crystal & space group & case & theory & remark & result & experiment \\
\hline
Nb$_{10}$CoRh & C2/m & -1.5% (100) biaxial strain & PBEsol & - & unit cell dimension a 9.217 angstrom; cell parameter along the b axis 6.379 angstrom; c lattice constant 7.003 angstrom; density ρ 9.270 g/cm³; average nearest-neighbor distance 2.690 angstrom; shortest center-to-vertex distance in the Co coordination polyhedron 2.674 angstrom & - \\
CaIn$_{2}$PbBr$_{6}$ & R3 & - & r²SCAN & - & unit cell dimension a 8.029 angstrom; c lattice constant 19.86 angstrom; density ρ 4.298 g/cm³; average nearest-neighbor distance 2.987 angstrom; shortest center-to-vertex distance in the Pb coordination polyhedron 3.012 angstrom; maximum distance from Pb to its first-shell neighbors 3.039 angstrom & - \\
InAlS3 & R3m & - & r2SCAN+D3(BJ) & - & unit cell dimension a 3.743 angstrom; c lattice constant 26.91 angstrom; density ρ 3.631 g/cm³; average nearest-neighbor distance 2.347 angstrom; shortest center-to-vertex distance in the In coordination polyhedron 2.517 angstrom; maximum distance from In to its first-shell neighbors 2.704 angstrom & - \\
ScPtAl & P$\bar{6}$2m & - & r²SCAN & doubtful: the k-mesh, or the interpolation on it, may be too coarse & unit cell dimension a 7.171 angstrom; c lattice constant 3.527 angstrom & - \\
Ti5Al2 & C2/m & at 6 GPa & r²SCAN & - & unit cell dimension a 9.217 angstrom; cell parameter along the b axis 3.820 angstrom; c lattice constant 6.333 angstrom; density ρ 4.397 g/cm³; average nearest-neighbor distance 2.756 angstrom; shortest center-to-vertex distance in the Al coordination polyhedron 2.766 angstrom & - \\
Ni$_{2}$AuSn$_{2}$ & P3m1 & at p = 6 GPa & r²SCAN & - & unit cell dimension a 4.228 angstrom; c lattice constant 5.240 angstrom; density ρ 11.29 g/cm³; average nearest-neighbor distance 2.545 angstrom; shortest center-to-vertex distance in the Ni coordination polyhedron 2.469 angstrom; maximum distance from Ni to its first-shell neighbors 2.780 angstrom & - \\
rhombohedral aluminium carbide & - & -1% (10$\bar{1}$0) biaxial strain & r²SCAN & - & unit cell dimension a 3.339 angstrom; c lattice constant 24.68 angstrom; density ρ 3.033 g/cm³; average nearest-neighbor distance 1.948 angstrom; shortest center-to-vertex distance in the Al coordination polyhedron 1.899 angstrom; maximum distance from Al to its first-shell neighbors 2.178 angstrom & unstrained Al4C3 (D7_1 type, R-3m): a = 3.33, c = 24.98 Å; unstrained Al4C3 (R-3m): density = 2.99 g/cm³ (theoretical density) \\
NbMo3S2Se6 & P3m1 & - & r2SCAN+D3(BJ) & - & unit cell dimension a 3.305 angstrom; c lattice constant 25.57 angstrom; density ρ 6.308 g/cm³; average nearest-neighbor distance 2.503 angstrom & - \\
Ti$_{3}$Pd$_{5}$ & P4/mmm & +1.6% (110) biaxial strain & r²SCAN & - & unit cell dimension a 3.281 angstrom; c lattice constant 11.63 angstrom; density ρ 8.965 g/cm³; average nearest-neighbor distance 2.645 angstrom; shortest center-to-vertex distance in the Ti coordination polyhedron 2.589 angstrom; maximum distance from Ti to its first-shell neighbors 3.281 angstrom & unstrained Ti3Pd5 (tetragonal tP8, P4/mmm): a = 3.263, c = 11.436 Å \\
SbTe$_{5}$ & P2/m & +2% (001) biaxial strain & r²SCAN & - & unit cell dimension a 5.959 angstrom; cell parameter along the b axis 4.366 angstrom; c lattice constant 7.811 angstrom; density ρ 6.223 g/cm³; average nearest-neighbor distance 2.988 angstrom; shortest center-to-vertex distance in the Sb coordination polyhedron 3.086 angstrom & - \\
LiAuH$_{2}$ & R$\bar{3}$m & under uniaxial strain of +3% in the [0001] direction & r²SCAN & - & unit cell dimension a 3.185 angstrom; c lattice constant 14.73 angstrom; density ρ 7.926 g/cm³; average nearest-neighbor distance 1.740 angstrom; shortest center-to-vertex distance in the H coordination polyhedron 1.651 angstrom; maximum distance from H to its first-shell neighbors 1.651 angstrom & - \\
FeCr2S4 & C2/m & -2.4% biaxial strain in the (001) plane & r²SCAN & - & unit cell dimension a 11.38 angstrom; cell parameter along the b axis 3.091 angstrom; c lattice constant 5.719 angstrom; density ρ 5.241 g/cm³; average nearest-neighbor distance 2.223 angstrom; shortest center-to-vertex distance in the S coordination polyhedron 2.211 angstrom & FeCr2S4 (C2/m): a = 12.84, b = 3.44, c = 5.94 Å (X-ray diffraction, on the paper's own axes); unstrained FeCr2S4 (zolenskyite, C2/m): density = 4.09 g/cm³ \\
Ba$_{2}$AlTaO$_{6}$ (barium aluminum tantalate) & Fm$\bar{3}$m & at p = 15 GPa & r²SCAN & - & unit cell dimension a 7.788 angstrom; density ρ 8.137 g/cm³; average nearest-neighbor distance 2.088 angstrom; shortest center-to-vertex distance in the Al coordination polyhedron 1.913 angstrom; maximum distance from Al to its first-shell neighbors 1.913 angstrom; (V − V$_{0}$)/V$_{0}$ -6.885 % & - \\
ilmenite magnesium metastannate & - & - & HSE06 & - & unit cell dimension a 5.256 angstrom; c lattice constant 14.11 angstrom; density ρ 5.639 g/cm³; average nearest-neighbor distance 2.033 angstrom & a = 5.234 Å (rhombohedral) \\
B20 cobalt monosilicide & - & - & r²SCAN & - & unit cell dimension a 4.383 angstrom; density ρ 6.864 g/cm³; average nearest-neighbor distance 2.293 angstrom & a = 4.447 Å (FeSi type (B20), X-ray diffraction), density = 6.5 g/cm³ (B20) \\
HfTiS$_{2}$Se$_{2}$ & P2/m & - & r2SCAN+D3(BJ) & - & unit cell dimension a 5.987 angstrom; cell parameter along the b axis 3.588 angstrom; c lattice constant 6.212 angstrom; density ρ 5.581 g/cm³; average nearest-neighbor distance 2.499 angstrom; mean nearest-neighbour (NN) distance of titanium for a coordination number of 6 2.525 angstrom & - \\
Hf$_{2}$TiRu$_{3}$Fe$_{3}$Ge$_{3}$ & Imm2 & - & r²SCAN & - & unit cell dimension a 4.264 angstrom; cell parameter along the b axis 12.80 angstrom; c lattice constant 6.038 angstrom; density ρ 11.02 g/cm³; average nearest-neighbor distance 2.579 angstrom & - \\
Zr$_{2}$TaNbGe$_{2}$ & Immm & +1.5% (001) biaxial strain & r²SCAN & - & unit cell dimension a 3.901 angstrom; cell parameter along the b axis 3.953 angstrom; c lattice constant 14.81 angstrom; density ρ 8.747 g/cm³; average nearest-neighbor distance 2.794 angstrom; shortest center-to-vertex distance in the Nb coordination polyhedron 2.777 angstrom & - \\
orthorhombic magnesium metasilicate perovskite & - & - & HSE06 & - & unit cell dimension a 4.923 angstrom; cell parameter along the b axis 6.888 angstrom; c lattice constant 4.768 angstrom; density ρ 4.125 g/cm³; average nearest-neighbor distance 1.831 angstrom & a = 4.93, b = 6.899, c = 4.778 Å (diffraction, on the paper's own axes), density = 4.11 g/cm³ (bridgmanite) \\
Ti4Ni4In2BiSb & I-4 & -1% biaxial strain in the (001) plane & HSE06 & - & unit cell dimension a 5.854 angstrom; c lattice constant 11.94 angstrom; density ρ 8.007 g/cm³; average nearest-neighbor distance 2.527 angstrom; shortest center-to-vertex distance in the Ti coordination polyhedron 2.498 angstrom; maximum distance from Ti to its first-shell neighbors 3.058 angstrom & - \\
RuGe2 & C2/m & - & r²SCAN & - & unit cell dimension a 9.000 angstrom; cell parameter along the b axis 3.091 angstrom; c lattice constant 7.681 angstrom; density ρ 8.759 g/cm³; average nearest-neighbor distance 2.490 angstrom; lattice parameter β (conventional cell) 119.0 deg & - \\
AsS$_{2}$ & C2 & - & rVV10 & - & unit cell dimension a 14.70 angstrom; cell parameter along the b axis 4.087 angstrom; c lattice constant 11.41 angstrom; density ρ 3.252 g/cm³; average nearest-neighbor distance 2.231 angstrom; lattice parameter β (conventional cell) 124.1 deg & - \\
Nb4Mo3Pt & Pmmm & +1.5% biaxial strain in the (001) plane & r²SCAN & - & unit cell dimension a 3.309 angstrom; cell parameter along the b axis 4.623 angstrom; c lattice constant 8.852 angstrom; density ρ 10.48 g/cm³; average nearest-neighbor distance 2.743 angstrom; shortest center-to-vertex distance in the Pt coordination polyhedron 2.803 angstrom & - \\
ordered SnS$_{1.5}$Se$_{0.5}$ & Ima2 & - & r²SCAN & - & unit cell dimension a 7.532 angstrom; cell parameter along the b axis 10.55 angstrom; c lattice constant 7.418 angstrom; density ρ 4.651 g/cm³; average nearest-neighbor distance 2.600 angstrom; shortest center-to-vertex distance in the S coordination polyhedron 2.579 angstrom & - \\
InBiO$_{4}$ & Cmmm & - & r²SCAN & - & unit cell dimension a 6.795 angstrom; cell parameter along the b axis 7.052 angstrom; c lattice constant 3.346 angstrom; density ρ 8.032 g/cm³; average nearest-neighbor distance 2.102 angstrom; shortest center-to-vertex distance in the O coordination polyhedron 2.059 angstrom & - \\
Ti3IrRhIn3 & P-6 & - & r²SCAN & - & unit cell dimension a 7.310 angstrom; c lattice constant 3.047 angstrom; density ρ 9.224 g/cm³; average nearest-neighbor distance 2.731 angstrom & - \\
Ti$_{2}$Al$_{3}$ & P4/m & - & r²SCAN & - & unit cell dimension a 6.291 angstrom; c lattice constant 4.017 angstrom; density ρ 3.691 g/cm³; average nearest-neighbor distance 2.709 angstrom & - \\
ordered Sn$_{0.5}$Si$_{0.125}$Ge$_{0.375}$ & Cm & under uniaxial strain of -0.5% in the [001] direction & r²SCAN & - & unit cell dimension a 16.02 angstrom; cell parameter along the b axis 4.306 angstrom; c lattice constant 7.395 angstrom; density ρ 5.292 g/cm³; average nearest-neighbor distance 2.537 angstrom; shortest center-to-vertex distance in the Sn coordination polyhedron 2.608 angstrom & - \\
Zr$_{2}$CoGe & P2$_{1}$/m & - & r²SCAN & - & unit cell dimension a 5.421 angstrom; cell parameter along the b axis 3.752 angstrom; c lattice constant 7.492 angstrom; density ρ 7.335 g/cm³; average nearest-neighbor distance 2.554 angstrom; lattice parameter β (conventional cell) 111.1 deg & - \\
MgCdSTe & P3m1 & -0.5% uniaxial strain along [0001] & HSE06 & - & unit cell dimension a 4.365 angstrom; c lattice constant 7.049 angstrom; density ρ 4.231 g/cm³; average nearest-neighbor distance 2.557 angstrom; shortest center-to-vertex distance in the S coordination polyhedron 2.434 angstrom; maximum distance from S to its first-shell neighbors 2.622 angstrom & - \\
YPd$_{2}$Al & P6$_{3}$/mmc & at p = 9 GPa & r²SCAN & - & unit cell dimension a 4.263 angstrom; c lattice constant 8.877 angstrom; density ρ 7.812 g/cm³; average nearest-neighbor distance 2.644 angstrom & YPd2Al (P63/mmc) at ambient pressure: a = 4.339, c = 9.105 Å (single crystal, single-crystal X-ray diffraction) \\
Sr$_{3}$P$_{2}$ (tristrontium diphosphide) & P$\bar{3}$m1 & - & PBEsol & - & unit cell dimension a 5.085 angstrom; c lattice constant 6.576 angstrom; density ρ 3.663 g/cm³; average nearest-neighbor distance 3.056 angstrom; mean nearest-neighbour (NN) distance of phosphorus for a coordination number of 8 3.172 angstrom & Sr3P2 (phase not stated): density = 2.68 g/cm³ \\